PBE0 predicts that Ge replacing P in Al3As2P (P3m1) (+1.2% biaxial strain in the (0001) plane (cubic {111}), 1 in 4 substituted) (remark: doubtful) has a total spin magnetic moment of the cell of 0.500 μB and a largest local spin magnetic moment μ_spin of 0.113 μB.

AM05 predicts that InAlP2 (P-4m2) (under -1% of biaxial strain in the (001) plane) has a computed max. energy gap near EF of 1.407 eV and a computed occupied-unoccupied gap of 1.407 eV. As measured, Al0.5In0.5P (alloy, F-43m) has a smallest direct gap of 2.69 eV (film, 5 K).

DFT (LDA) predicts that a sheet of TiSn3Se8 (P2/m) (1 layer) has a computed bandgap energy of 0.0 eV.

SevenNet-l3i5 (machine-learned potential) gives alpha-Co(10-10) surface (film thickness 8.6 Å) a surface energy of 2.0 J/m². Experiment gives Co (β (HCP), P63/mmc) a mean surface energy of 2.1 J/m².

DFT-PBEsol gives HfN2Zr (P4/mmm) (remark: without LO-TO splitting) a highest optical phonon frequency at Γ of 526 1/cm.

DFT-PBE gives GdInN2 (R-3m) a net magnetic moment μ of 1.8 Bohr magnetons per atom.

LDA+U predicts that BaHfO6SrTi (I-4) (remark: doubtful: it includes the strain energy of another functional's geometry) has a formation energy referenced to the I-42m phases of BaSrHf2O6 and BaSrTi2O6 of 4.29 meV/atom.

PBEsol+D3 predicts that 4H-SZn(10-10) surface (film thickness 13.3 Å) has an E_vac − E_CBM of 4.1 eV. In the lab, SZn (cubic, F-43m) shows an electron affinity of 3.9 eV (298 K).

PET-OMat-S+D3(BJ) (machine-learned potential) gives Al2As2GaSb (P3m1) an atomic volume of 25 Å^3/atom.

DFT-r2SCAN gives the (001) surface of Sn4Ge3 (C2/m) (6.1 Å film) a near-Fermi-level density of states (DOS, window half-width ≈ 0.2 eV) of 0.334 states/eV per atom.

DFT-PBEsol predicts that GeO8Si2Sn (Imm2) has a CBM effective mass of 0.31 m₀.

DFT-PBE predicts that a sheet of GeSe4Sn has a computed bandgap energy of 0.3 eV.